| compound | space group | case | functional | remark | result | expt. |
|---|---|---|---|---|---|---|
| BAl3P2As2 | P3m1, No. 156 | substitutional Si impurity at the B site (Si_{B}), 1 in 4 | r2SCAN | - | lattice parameter a 3.828 Å; c-axis lattice parameter 12.57 Å; mean dopant–nearest-neighbour distance 2.262 Å; lattice volume change on a per-atom basis 2.481 % | - |
| CdB4Sn | Pmmm, No. 47 | substitutional Al impurity at the Cd site (Al_{Cd}), 1 in 4 | optB88-vdW | - | N(E) within ~0.4 eV of EF 0.266 states/eV per atom | - |
| K2PdCl4 (potassium palladium(II) chloride) | P4/mmm, No. 123 | under +0.75% of biaxial strain in the (001) plane | HSE06 | doubtful | calculated max. energy gap near EF 3.146 eV | unstrained K2PdCl4 (P4/mmm): optical gap = 1.83 eV (single crystal, 8 K, optical absorption) |
| Si2GeSn | P3m1, No. 156 | neutral Si-on-Sn antisite defect (Si_{Sn}), 36-atom cell, from the pure elements | RPBE | - | E_f -0.27 eV | - |
| pyrite-type germanium oxide | - | (001) facet, 4.8 Å film | LDA | - | IP 7.74 eV | - |
| HfWNi4 intermetallic | - | (100)-oriented film, about 8 Å thick ({001} on the underlying tetragonal axes), with Fe for the outermost Ni | PBEsol | - | net magnetic moment μ 0.60 μ_B/atom | - |
| Al3In2GaTe3Se3 | - | sheet | PET-OMat-S (machine-learned potential) | - | enthalpy of formation -0.51 eV atom⁻¹ | - |
| SnGeO4 | P-421m | (100) surface, 4.7 Å film | PBE | - | surface energy γ 0.68 J/m2 | - |
| ScGaN2 | P4/mmm | - | PBEsol | - | cell volume per atom 10.5 Å³/atom | - |
| barium strontium palladium arsenide BaSrPd4As4 | C2/m, No. 12 | substitutional Zn impurity at the As site (Zn_{As}) (site 1 of 2), 1 in 12 | PBE | - | lattice parameter a 11.37 Å; lattice constant b 4.487 Å; c-axis lattice parameter 9.009 Å; doped-site bond distance d_avg, averaged over the 5 nearest neighbours 2.657 Å; lattice volume change on a per-atom basis 0.243 % | - |
| manganese nickel aluminum silicide MnNiAlSi | F-43m, No. 216 | - | r2SCAN | - | N(E) within ~0.2 eV of EF 0.463 states/eV per atom; ⟨vF⟩ 2.874 10⁵ m/s; spin polarisation in the vicinity of the Fermi level 64.98 %; largest single-site spin moment (m_max) 0.281 μ_B | - |
| MgCdAl2Ga2O8 | Imm2, No. 44 | - | PBEsol | - | average nearest-neighbor distance around Al (CN = 6) 1.940 Å | - |